Simulation summary

compound, space group, theory, theoretical bandgap energy [eV], experiment
SrAg, Pm-3m, PBE, 0.00, -
In3I2Br, P-3m1, DD-r2SCANH with spin-orbit coupling, 1.73, -
Pb2GeCl6, "P21/c, monoclinic", r2SCAN+rVV10, 3.82, -
Ga2Se3, I-4m2, r2SCAN+rVV10, 0.76, "Ga2Se3 (β, Cc): band gap = 1.98 eV (300 K, indirect, optical absorption)"
Sb2S3, "Pnma, orthorhombic", r2SCAN+rVV10, 1.34, "Sb2S3 (antimonite, Pnma): band gap = 1.7 eV"
CsBaBi, "P4/nmm, tetragonal", HSE06, 1.16, -
In3SeS2, "Cm, monoclinic", r2SCAN+rVV10, 1.09, -
NaBiSe2, "C2/c, monoclinic", HSE06, 1.14, -
LiPdCu6, I4/mmm, r2SCAN, 0.00, -
Ti2CN, "I41/amd, tetragonal", r2SCAN, 0.00, -
TlIn3I4, "Pm, monoclinic", DD-RSH-CAM with spin-orbit coupling, 1.70, -
InSnTe, "P3m1, trigonal", PBEsol, 0.00, -
BaPb2S3, "P-3m1, trigonal", DD-r2SCANH with spin-orbit coupling, 1.57, -
AcCl3, "P63/m, hexagonal", r2SCANh, 6.36, -
NaInCl2, "R-3m, rhombohedral", r2SCAN+rVV10, 2.56, -
SrCaN, "P3m1, trigonal", optB86b-vdW, 0.00, -
LiZnI7, "P1, triclinic", HSE06, 2.15, -
AgSbI4, C2/c, HSE06, 2.37, -
K2TlInTe4, "I-42m, tetragonal", HSE06, 1.06, -
hexagonal La2O3, P-3m1, DD-r2SCANH with spin-orbit coupling, 6.05, "band gap = 5.4 eV (single crystal, optical absorption edge)"
mitrofanovite Pt3Te4, -, rev-vdW-DF2, 0.00, "band gap = 0 eV (trigonal layered mitrofanovite, metallic, no gap)"
Cs2HfCl4F2, "C2/m, monoclinic", HSE06, 5.71, -
h-ScRuSi, -, r2SCAN+rVV10, 0.00, "ScRuSi (Pnma): band gap = 0 eV (a metal, no gap)"
BaPd2P2, I4/mmm, r2SCAN+rVV10, 0.00, -
As8O13, "Pmn21, orthorhombic", HSE06, 5.29, -
Sb2Se3, "R3m, rhombohedral", rev-vdW-DF2, 0.08, "Sb2Se3 (orthorhombic, Pnma): band gap = 1.2 eV"
ZnHf(CN2)3, "P-6c2, hexagonal", DD-r2SCANH with spin-orbit coupling, 4.29, -
RbAuF4, "I4/mcm, tetragonal", DD-r2SCANH with spin-orbit coupling, 7.98, -
Rb2CaH4, "I4/mmm, tetragonal", HSE06, 4.43, -
LiMgCd3P3, Cm, r2SCANh, 1.38, -
TlAsTe2, R-3m, HSE06+D3, 0.20, TlAsTe2 (amorphous): optical gap = 0.62 eV (300 K)
rhombohedral perovskite CsGeBr3, -, HSE06, 1.31, -